{"formula": "MnCoNiAl", "sg": "P4mm", "case": "+2.25% shear strain between [110] and [001]", "xc": "DFT-PBE", "net magnetization [μB per atom]": 1.14, "experiment": "unstrained MnCoNiAl (alloy, Pm-3m): saturation moment per atom = 1.17 μB (0 K, VSM at 1.5 T)"}
{"formula": "BaSrRu2O6", "sg": "Fm-3m", "xc": "DFT-PBE", "net magnetization [μB per atom]": 0.36}